PBEsol predicts that rock-salt BaSe [Fm-3m] has a length of lattice vector a of 6.550 angstrom, a mass per unit volume of 5.112 g/cc, a mean nearest-neighbour (NN) spacing of 3.275 angstrom and a mean nearest-neighbour (NN) distance of barium for a coordination number of 6 of 3.275 angstrom. In experiments on it, a = 6.62 Å (rock-salt) and the density is 5.02 g/cm³ (B1).
PBEsol predicts that Ta2Si [I4/mcm] (+3% biaxial strain in the (110) plane) has a length of lattice vector a of 6.169 angstrom, a lattice constant c of 5.190 angstrom, a mass per unit volume of 13.13 g/cc, a mean nearest-neighbour (NN) spacing of 2.630 angstrom, a smallest first-neighbour distance of tantalum of 2.614 angstrom and a longest Ta–neighbour distance in the first coordination sphere of 3.342 angstrom. In experiments on unstrained Ta2Si (C16, I4/mcm), the density is 13.5 g/cm³ (calculated from lattice constants). In experiments on unstrained Ta2Si (CuAl2 type, I4/mcm), a = 6.157, c = 5.04 Å.
PBEsol gives InAl<sub>2</sub>N<sub>3</sub> [P3m1] a length of lattice vector a of 3.229 angstrom, a lattice constant c of 8.017 angstrom, a mass per unit volume of 4.835 g/cc and a mean nearest-neighbour (NN) spacing of 1.922 angstrom.
PBEsol predicts that wurtzite ZnS [P63mc] (+2% biaxial strain in the (0001) plane) has a length of lattice vector a of 3.854 angstrom, a lattice constant c of 6.126 angstrom, a mass per unit volume of 4.106 g/cc, a mean nearest-neighbour (NN) spacing of 2.329 angstrom, a smallest first-neighbour distance of zinc of 2.329 angstrom and a longest Zn–neighbour distance in the first coordination sphere of 2.343 angstrom. Measurements on unstrained ZnS (2H, P63mc) find a = 3.819, c = 6.246 Å. Measurements on unstrained ZnS (wurtzite 2H, P63mc) find a density of 4.09 g/cm³ (X-ray density).
PBEsol predicts that rock-salt ZrN [Fm-3m] (at 8 GPa) has a length of lattice vector a of 4.510 angstrom, a mass per unit volume of 7.619 g/cc, a mean nearest-neighbour (NN) spacing of 2.255 angstrom, a smallest first-neighbour distance of nitrogen of 2.255 angstrom, a longest N–neighbour distance in the first coordination sphere of 2.255 angstrom and a volume strain ε<sub>V</sub> of -2.760 %. In experiments on ZrN (Fm-3m) at ambient pressure, a = 4.575 Å. In experiments on ZrN (rocksalt, Fm-3m) at ambient pressure, the density is 7.3 g/cm³ (X-ray density).
PBEsol predicts that Ta<sub>2</sub>NbN<sub>3</sub> [P-6] has a length of lattice vector a of 5.185 angstrom, a lattice constant c of 2.896 angstrom, a mass per unit volume of 12.24 g/cc and a mean nearest-neighbour (NN) spacing of 2.073 angstrom.
r2SCAN predicts that CsO [Immm] (-1.2% biaxial strain in the (001) plane) has a length of lattice vector a of 4.279 angstrom, a b lattice parameter of 6.382 angstrom, a lattice constant c of 7.607 angstrom, a mass per unit volume of 4.761 g/cc, a mean nearest-neighbour (NN) spacing of 2.227 angstrom and a smallest first-neighbour distance of oxygen of 1.509 angstrom. Experiment gives CsO (Immm) a = 4.322 Å (experimental cell quoted beside DFT, on the paper's own axes). Experiment gives unstrained CsO (orthorhombic, Immm) a density of 4.7 g/cm³.
PBEsol predicts that NiAs-type PtSn [P63/mmc] (-2.4% biaxial strain in the (0001) plane) has a length of lattice vector a of 4.025 angstrom, a lattice constant c of 5.532 angstrom, a mass per unit volume of 13.43 g/cc, a mean nearest-neighbour (NN) spacing of 2.704 angstrom, a smallest first-neighbour distance of platinum of 2.704 angstrom and a longest Pt–neighbour distance in the first coordination sphere of 2.766 angstrom. Experimentally, unstrained PtSn (NiAs type (B8), P63/mmc) has a = 4.11, c = 5.44 Å. Experimentally, unstrained PtSn (niggliite, nickeline group, P63/mmc) has a density of 13.18 g/cm³.
PBEsol predicts that ruthenium dioxide [P4<sub>2</sub>/mnm] (+2.25% uniaxial strain along [110]) has a length of lattice vector a of 4.520 angstrom, a lattice constant c of 3.064 angstrom, a mass per unit volume of 7.061 g/cc, a mean nearest-neighbour (NN) spacing of 1.949 angstrom, a smallest first-neighbour distance of ruthenium of 1.931 angstrom and a longest Ru–neighbour distance in the first coordination sphere of 1.985 angstrom. In experiments on unstrained RuO2 (P42/mnm), a = 4.491, c = 3.107 Å (295 K, powder X-ray diffraction). In experiments on unstrained RuO2 (tetragonal, P42/mnm), the density is 6970 kg/m³ (298 K).
PBEsol gives defect chalcopyrite cadmium thiogallate [I-4] a length of lattice vector a of 5.517 angstrom, a lattice constant c of 10.18 angstrom, a mass per unit volume of 4.073 g/cc, a mean nearest-neighbour (NN) spacing of 2.319 angstrom, a smallest first-neighbour distance of gallium of 2.284 angstrom and a longest Ga–neighbour distance in the first coordination sphere of 2.285 angstrom. Experiment gives it a = 5.577, c = 10.08 Å (thiogallate) and a density of 4.03 g/cm³ (defect chalcopyrite).
PBEsol predicts that silver aluminum telluride [I-42d] has a length of lattice vector a of 6.284 angstrom, a lattice constant c of 12.12 angstrom, a mass per unit volume of 5.414 g/cc and a mean nearest-neighbour (NN) spacing of 2.662 angstrom. Measurements on it find a = 6.29, c = 11.83 Å (chalcopyrite).
PBEsol gives B2 YZn [Pm-3m] a length of lattice vector a of 3.522 angstrom, a mass per unit volume of 5.866 g/cc, a mean nearest-neighbour (NN) spacing of 3.050 angstrom, a smallest first-neighbour distance of yttrium of 3.050 angstrom and a longest Y–neighbour distance in the first coordination sphere of 3.050 angstrom. Experimentally, it has a = 3.558 Å (β' (ordered beta-brass type), single crystal, 4.2 K, X-ray diffraction).
PBEsol predicts that WMo<sub>2</sub> [P-3m1] has a length of lattice vector a of 4.437 angstrom, a lattice constant c of 2.717 angstrom, a mass per unit volume of 13.47 g/cc and a mean nearest-neighbour (NN) spacing of 2.715 angstrom.
r2SCAN predicts that Sn2GeSi [P-4m2] has a length of lattice vector a of 4.294 angstrom, a lattice constant c of 6.061 angstrom, a mass per unit volume of 5.026 g/cc, a mean nearest-neighbour (NN) spacing of 2.620 angstrom, a smallest first-neighbour distance of silicon of 2.613 angstrom and a longest Si–neighbour distance in the first coordination sphere of 2.613 angstrom.
PBEsol gives GaAlN<sub>2</sub> [P3m1] (+2.4% biaxial strain in the (0001) plane) a length of lattice vector a of 3.224 angstrom, a lattice constant c of 5.036 angstrom, a mass per unit volume of 4.569 g/cc, a mean nearest-neighbour (NN) spacing of 1.928 angstrom, a smallest first-neighbour distance of gallium of 1.962 angstrom and a longest Ga–neighbour distance in the first coordination sphere of 1.969 angstrom.
r2SCAN predicts that β-lithium antimonide (+0.5% uniaxial strain along [111]) has a length of lattice vector a of 6.543 angstrom, a mass per unit volume of 3.382 g/cc, a mean nearest-neighbour (NN) spacing of 2.830 angstrom, a smallest first-neighbour distance of lithium of 2.830 angstrom, a longest Li–neighbour distance in the first coordination sphere of 2.842 angstrom and an average transverse strain of -0.002 %. As measured, unstrained Li3Sb (β, BiF3 type, Fm-3m) has a = 6.572 Å. As measured, unstrained Li3Sb (β, Fm-3m) has a density of 3.29 g/cm³.